{"formula": "Fe2BaS3", "sg": "Cmcm, #63", "case": "-0.75% uniaxial strain along [100]", "xc": "PET-MAD-S 1.6 (machine-learned potential)", "volume per atom [Å³ per atom]": 19.8, "expt.": "unstrained Fe2BaS3 (Cmcm): volume = 21.70 Å³/atom (diffraction)"}
{"formula": "Pb3AgLa5", "sg": "P6_3/mcm, #193", "case": "+2.4% biaxial strain in the (10-10) plane, other dimensions held", "xc": "r²SCAN", "average nearest-neighbor distance ⟨d_NN⟩ [angstrom]": 3.336, "minimum first-shell distance around La [angstrom]": 3.205, "maximum distance from La to its first-shell neighbors [angstrom]": 3.762}
{"formula": "Pt4SSe3Te4", "sg": "P3m1, #156", "xc": "PBE+D3(BJ)", "density of states within about 0.4 eV of the Fermi energy [states/eV per atom]": 0.348}
{"formula": "B20 RuGe", "sg": "P2_13, #198", "xc": "AM05", "remark": "doubtful: the gap is so narrow that the bands may be crossed or inverted", "calculated minimum direct band gap [eV]": 0.249, "expt.": "band gap = 0.15 eV (B20 cubic, ceramic, electrical resistivity)"}
{"formula": "Mo3ReS6Se2", "sg": "P-6m2", "case": "+1% uniaxial strain along [1-100]", "xc": "PBE+D3(BJ)", "density of states within about 0.4 eV of the Fermi energy [states/eV per atom]": 0.241, "spin polarisation near the Fermi level [%]": 18.28, "largest atomic spin magnetic moment [μ_B]": 0.313, "elastic strain energy [meV per atom]": 0.774, "uniaxial stress σ (positive in tension) [GPa]": 1.403}
{"formula": "MgCaAsI", "sg": "Pmm2, #25", "case": "+1% biaxial strain in the (001) plane", "xc": "GGA-PBEsol", "calculated E_gap [eV]": 1.03}
{"formula": "ZrO2", "sg": "P4_2/nmc, #137", "case": "-1% uniaxial strain along [100]", "xc": "revPBE", "volume per atom [Å³ per atom]": 11.8, "expt.": "unstrained ZrO2 (P42/nmc): volume = 11.13 Å³/atom (diffraction)"}
{"formula": "Pt3HfSi4", "sg": "Pm, #6", "case": "+1.6% uniaxial strain along [100]", "xc": "r²SCAN", "volume per atom [Å³ per atom]": 16.1}
{"formula": "ordered NiGe0.5Si0.5", "sg": "P2_1/m, #11", "case": "at 8 GPa", "xc": "PET-MAD-S 1.6 (machine-learned potential)", "volume per atom [Å³ per atom]": 12.0}
{"formula": "Cu3AuAs2", "sg": "P-4m2, #115", "xc": "GGA-PBE", "density of states within about 0.2 eV of the Fermi energy [states/eV per atom]": 0.345}
{"formula": "AlPtTa3Nb3", "sg": "R3, #146", "xc": "GGA-PBEsol", "volume per atom [Å³ per atom]": 17.0}
{"formula": "RuCuAl4", "sg": "P4/nmm", "case": "-2% biaxial strain in the (001) plane", "xc": "PW91", "volume per atom [Å³ per atom]": 16.4}